Calculated properties

With DFT (PBE), we obtain for xenotime-type LuAsO₄ a volume of 13 Å³ per atom. As measured, it has a volume of 12.53 Å³/atom (diffraction). With SevenNet-0 (machine-learned potential), we obtain for the palladium antimonide Pd₃Sb₄ (C2/m, #12) a volume of 22 Å³ per atom. With SevenNet-0 (machine-learned potential), we obtain for SnGe2SiO8 (P2) a volume of 10 Å³ per atom. With MACE-MPA-0+D3(BJ) (machine-learned potential), we obtain for anatase TiO2 (I41/amd) a volume of 12 Å³ per atom. In the lab, it shows a volume of 11.36 Å³/atom (diffraction). With DFT (PBEsol), we obtain for scheelite-type YCrO₄ a volume of 12 Å³ per atom. As measured, YCrO4 (I41/amd) has a volume of 13.17 Å³/atom (diffraction). Calculations on the lead zirconium tin oxide Pb₃ZrSn₂O₉ (Cm, #8) with DFT (PBE) yield a volume of 15 Å³ per atom. Calculations on ZrTaSi4 (F222) with PET-OMat-S (machine-learned potential) yield a volume of 16 Å³ per atom. Calculations on the zirconium aluminum carbide ZrAlC₂ (P4/mmm, #123) with DFT (PBEsol) yield a volume of 12 Å³ per atom. With DFT (PBE), we obtain for the lanthanum lutetium oxide LaLuO₃ (P2₁/m, #11) a volume of 15 Å³ per atom. With MACE-MPA-0 (machine-learned potential), we obtain for Sr2TiNbO6 (I4/m) a volume of 13 Å³ per atom. With DFT (PBEsol), we obtain for the manganese vanadium oxide MnVO₃ (R3c, #161) a volume of 10 Å³ per atom. With SevenNet-0+D3(BJ) (machine-learned potential), we obtain for AlGaBP₃ (Pm, #6) a volume of 17 Å³ per atom. Calculations on ferroelectric LiNbO₃ (R3c, #161) with MACE-MPA-0 (machine-learned potential) yield a volume of 11 Å³ per atom. When it is measured, the volume is 10.62 Å³/atom (293 K, diffraction). Calculations on vacancy-ordered double perovskite Cs₂PtCl₆ with DFT-LDA yield a volume of 27 Å³ per atom. Experiment gives it a volume of 29.35 Å³/atom (diffraction). Calculations on SnGeTe₂ (Pmn2₁, #31) with DFT-LDA yield a volume of 28 Å³ per atom. With LDA+U, we obtain for HfZrGeTiO₈ (P2, #3) a volume of 12 Å³ per atom.